Cd₂SSe in No. 156, +1% uniaxial strain along [0001] by DFT (PBEsol) -> average lateral strain -0.323 %
Ga₂PAs in No. 156, +0.8% biaxial strain in the (0001) plane by GW (G₀W₀@PBE) -> calculated bandgap 1.3 eV [experimental value: unstrained Ga2PAs (alloy, F-43m): band gap 2.0 eV (300 K)]
GaB₇N₇P in No. 44 by PBE+D3(BJ) -> near-Fermi-level density of states (DOS, window half-width ≈ 0.4 eV) 0.064 states/eV per atom
RbKCa₂F₆ in No. 225, +1% uniaxial strain along [001] by WC (remark: doubtful) -> hole conductivity effective mass (directional harmonic mean) 3.587 m0
C16 Zr₂Ni, -1.5% biaxial strain in the (100) plane by DFT (PBEsol) -> near-Fermi-level density of states (DOS, window half-width ≈ 0.2 eV) 1.023 states/eV per atom, strain energy 3.564 meV atom⁻¹, mean in-plane stress (negative in compression) -2.086 GPa
Ni4SiPd3 in Pm by DFT (PBEsol) -> near-Fermi-level density of states (DOS, window half-width ≈ 0.2 eV) 1.270 states/eV per atom, spin polarization near the Fermi level -32.88 %, largest on-site spin moment 0.297 Bohr magnetons
W₂Mo₂SSe₇ in No. 156, -2.4% biaxial strain in the (0001) plane, other dimensions held by PBE0@PBE -> calculated minimum direct band gap 2.476 eV
CuInAl in No. 216 by SevenNet-0 (machine-learned potential) -> K0 73 GPa
Na₂HgO₂ in No. 139, +2.4% biaxial strain in the (001) plane, other dimensions held by HSE06@PBE -> calculated minimum direct band gap 3.340 eV
WMo₃S₈ in No. 25 by GFN1-xTB (tight binding) (remark: doubtful: it relaxed to a cell whose proportions differ from the given one's by over 8%) -> hole conductivity effective mass (directional harmonic mean) 0.943 m0, VRH shear modulus G 27.83 GPa, aggregate Young's modulus Y (VRH) 71.60 GPa, νH 0.286
Ge₃Hf₃N₈ in No. 6 by DFT (PBE) (remark: doubtful) -> hole conductivity effective mass (directional harmonic mean) 1.460 m0
Hf₃TiAl₂C₂ in No. 156 by DFT (PBEsol) -> near-Fermi-level density of states (DOS, window half-width ≈ 0.2 eV) 0.319 states/eV per atom
Ge₃SiO₈ in No. 148 by mBJ -> effective mass of electrons 0.28 m0
Cu3TaAs2I2 in Cmm2 by DFT (PBEsol) -> atomic volume 24 Å^3/atom
Sr3EuSi8 in R32 by r2SCAN meta-GGA -> magnetization M 0.6 μB/atom
Zr₄WC₅ in No. 166, +1.2% uniaxial strain along [0001] by DFT (PBEsol) -> atomic volume 12 Å^3/atom